DFT results

K3O14V5 (space group No. 157) by a fit to the RPA's screening (on r2SCAN's bands) => screening wave vector 1.28 Å⁻¹
Ge2Zr (space group No. 63) by DFT-r2SCAN => cell volume per atom 18.3 Å^3/atom [measured: volume = 17.78 Å³/atom (diffraction)]
BaLaN3Nb2O3 (space group No. 26) by DFT-HSE06 => calculated Eg 2.56 eV
Ta2TcW (space group No. 225) by DFT-r2SCAN => formation enthalpy -0.32 eV per atom
O4SnZr (space group No. 113), temperature: 300 by Boltzmann equation in PET-MAD, on a structure that the potential relaxed and DFT didn't => κC/(κP + κC) at 300 K (phonon BTE, ML potential) 2.00 %, relative weight of the four-phonon channel in the scattering of phonons that carry heat, from MLIP-based Boltzmann transport at 300 K 4.0 %, phonon mean free path at 50% cumulative lattice thermal conductivity at 300 K (BTE, machine-learning potential) 42.2 nm, BTE-calculated a-axis lattice thermal conductivity κL at T = 300 K using a machine learning potential (MLP) 20.40 W/m-K, MLIP-BTE κl ∥ b at 300 K 20.40 W/m-K, lattice thermal conductivity along the c axis at 300 K (BTE, MLIP) 24.52 W/m-K
As2AuLiMg2 (space group No. 122) by DFT-HSE06 => formation enthalpy -0.60 eV per atom
SnGe2N2 (space group Cmc21), (100) surface by DFT-r2SCAN => ionization energy 4.13 eV
TiMn3As4 (space group P63/mmc) by DFT-r2SCAN (remark: the magnetic order is undecided) => net magnetic moment μ 1.37 μB/atom